DFT results

## NbVO$_5$ (Cm), (001) in-plane biaxial strain of -3.6%
GGA-PBEsol results
d$_{max}$ from Nb to its first coordination shell: 2.428 Å
perpendicular strain ε$_⊥$ along the (001) normal: 5.064 %

## Tl3AsSe3 (R3m), -1% biaxial strain in the (10-10) plane
WC results
calculated smallest valence-to-conduction band gap at the same k-point: 0.412 eV
observed: unstrained Tl3AsSe3 (R3m): band gap = 1.3 eV

## In2GaAlO6 (P-6m2)
GGA-PBE results
conduction-band effective mass: 0.22 m₀

## β-indium(II) selenide (P6$_3$/mmc)
PET-OMat-S+D3(BJ) (machine-learned potential) results
remark: without LO-TO splitting
highest Γ-point phonon frequency: 221 1/cm
observed: highest zone-centre phonon = 226.7 cm⁻¹ (single crystal, Raman)

## NbMnB4 (Pmmm), -1.5% uniaxial strain along [010]
GGA-PBEsol results
net magnetization: 0.00 Bohr magnetons per atom

## copper diiodide, sheet
r²SCAN results
calculated VBM–CBM gap: 0.00 eV

## KMoAsCl$_2$ (P$\bar{6}$m2)
PET-OMat-S (machine-learned potential) results
single-crystal elastic constant C11: 62.32 GPa
single-crystal elastic constant C12: 61.89 GPa
single-crystal elastic constant C13: 19.02 GPa
single-crystal elastic constant C33: 72.64 GPa
single-crystal elastic constant C44: 16.87 GPa

## MgZnTe$_2$ (P3m1)
WC results
calculated VBM–CBM gap: 1.11 eV

## InGaAlP$_3$ (P3m1)
PET-MAD-S 1.6 (machine-learned potential) results
K$_0$: 75 GPa

## Ge2ZrSnO6 (P4/mmm)
SevenNet-l3i5 (machine-learned potential) results
lowest optical phonon frequency at Γ (imaginary shown as negative): -294.4 1/cm

## rhombohedral barium titanium oxide (R3m)
GW (G0W0@PBEsol) results
calculated smallest valence-to-conduction band gap at the same k-point: 4.695 eV
observed: BaTiO3 (P4mm): smallest direct gap = 3.05 eV (298 K, optical absorption)

## SnGeSiN$_4$ (P2$_1$/m), (001) in-plane biaxial strain of -3%
DFT-LDA results
calculated smallest valence-to-conduction band gap at the same k-point: 1.905 eV

## Ti$_2$NbW$_3$Al$_{10}$ (P4mm), (110) in-plane biaxial strain of +3%, no out-of-plane cell relaxation
DFT-LDA results
average distance from each atom to its closest neighbor: 2.703 Å
d$_{min}$(Ti–first shell): 2.701 Å
d$_{max}$ from Ti to its first coordination shell: 2.842 Å

## GeSi$_5$N$_8$ (Pm), (001) in-plane biaxial strain of -1.5%
GGA-PBE results
cell volume per atom: 10.7 Å3/atom

## wurtzite AlAs (P63mc)
GW (G0W0@PBEsol) results
calculated VBM–CBM gap: 2.33 eV
observed: AlAs (F-43m): band gap = 2.16 eV (298 K)

## PbSrTi$_2$O$_6$ (Fm$\bar{3}$m)
GGA-PBE results
conduction-band effective mass: 0.61 m₀